{"compound": "CsYTe₃O₈", "space_group": "R3̄", "system": "geometry: r2SCAN", "method": "LAK", "calculated VBM–CBM gap [eV]": 4.00}
{"compound": "wolframite-type manganese(II) tungstate", "method": "r2SCAN+U", "Mn spin moment [μ_B]": 4.18, "observed": "ordered moment 4.5 μB (wolframite, monoclinic P2/c, for Mn, 9 K, neutron diffraction)"}
{"compound": "paraelectric SbSI", "space_group": "Pnma", "method": "r2SCAN+rVV10", "static dielectric constant": 120.0, "observed": "SbSI (phase not stated): static permittivity 2200 (273 K)"}
{"compound": "CsCeCdSe₃", "space_group": "Cmcm", "method": "GGA-PBE", "Ce spin moment [μ_B]": 0.99}
{"compound": "B2 thallous chloride", "method": "optB88-vdW", "lattice parameter a [Å]": 3.841, "observed": "a = 3.834 Å (CsCl type, 298 K)"}
{"compound": "szomolnokite (FeSO4·H2O)", "space_group": "C2/c", "method": "revTPSS", "bulk elastic modulus [GPa]": 45, "observed": "bulk modulus 45.2 GPa (high-pressure XRD)"}
{"compound": "H-phase Ti₂AlN", "method": "BEEF-vdW", "formation energy from the elements [eV atom⁻¹]": -1.12}
{"compound": "melilite-type distrontium magnesium disilicate", "method": "r2SCAN0", "V/N [Å³ per atom]": 13.6, "observed": "volume 13.81 Å³/atom (293 K, diffraction)"}
{"compound": "Na3VB6O13", "space_group": "P212121", "method": "optB88-vdW", "formation energy from the elements [eV atom⁻¹]": -2.57}
{"compound": "orthorhombic iron ditelluride", "method": "HSE06, corrected for spin-orbit coupling", "calculated smallest valence-to-conduction band separation at the same k-point [eV]": 1.69}
{"compound": "Ba₃Gd₂P₄S₁₆", "space_group": "Pbcn", "method": "rVV10", "formation energy from the elements [eV atom⁻¹]": -1.24}
{"compound": "LuFe₂O₄", "space_group": "R3̄m", "method": "GGA-PBEsol", "longitudinal sound velocity [km/s]": 5.80, "transverse sound velocity v_t [km/s]": 2.81, "Debye characteristic temperature [K]": 413}
{"compound": "antiferroelectric potassium cyanide", "method": "revPBE", "calculated smallest valence-to-conduction band separation at the same k-point [eV]": 5.65}
{"compound": "alunite (KAl₃(SO₄)₂(OH)₆)", "method": "revTPSS", "C33 [GPa]": 57.4, "C44 [GPa]": 36.5, "C66 [GPa]": 65.3}
{"compound": "211 MAX phase chromium aluminium carbide", "method": "LAK", "V/N [Å³ per atom]": 11.8}
{"compound": "AuTeI", "space_group": "P21/c", "method": "RPBE", "remark": "it relaxed far from the starting structure", "V/N [Å³ per atom]": 46.6, "observed": "volume 32.36 Å³/atom (diffraction)"}
{"compound": "α-Na2B4O7", "space_group": "P-1", "method": "AM05", "lattice parameter a [Å]": 6.601, "unit-cell parameter b [Å]": 8.756, "lattice constant c [Å]": 10.633, "interaxial angle alpha [°]": 93.36, "unit cell parameter beta [°]": 94.21, "lattice angle γ [°]": 90.92}
{"compound": "SrHI₃O₉", "space_group": "P2₁/c", "method": "r2SCAN0", "V/N [Å³ per atom]": 14.8}
{"compound": "half-Heusler titanium cobalt antimonide", "method": "PBE0", "bulk elastic modulus [GPa]": 165}
{"compound": "TbVO4", "space_group": "I41/amd", "method": "revPBE+D3", "polycrystalline shear modulus G [GPa]": 48.3, "E_iso [GPa]": 129, "aggregate Poisson's ratio": 0.337, "C11 [GPa]": 244, "C12 [GPa]": 45.2, "C13 [GPa]": 82.1, "observed": "C11 240 GPa, C12 55 GPa"}
{"compound": "CuFeS₂ (copper iron disulfide)", "space_group": "I4̄2d", "method": "GGA-PBEsol", "remark": "in its own antiferromagnetic order", "magnetic moment per atom [μB per atom]": 0.00}
{"compound": "X2-yttrium monosilicate", "method": "revPBE", "static dielectric constant": 12.6, "observed": "static permittivity 10.39 (monoclinic, single crystal, along b, 296 K, multi-mode whispering gallery microwave resonator)"}
{"compound": "MgO (magnesia)", "method": "PET-OMATPES (a learned potential that was trained on r2SCAN), at its own relaxed structure and not DFT's", "V/N [Å³ per atom]": 9.3, "observed": "volume 9.35 Å³/atom (300 K, diffraction)"}
{"compound": "M'-YTaO4", "space_group": "P2/c", "method": "r2SCANh", "formation energy from the elements [eV atom⁻¹]": -3.58, "observed": "formation enthalpy -2067 kJ/mol (M' monoclinic, powder, 298 K, oxide melt solution calorimetry with literature oxide enthalpies)"}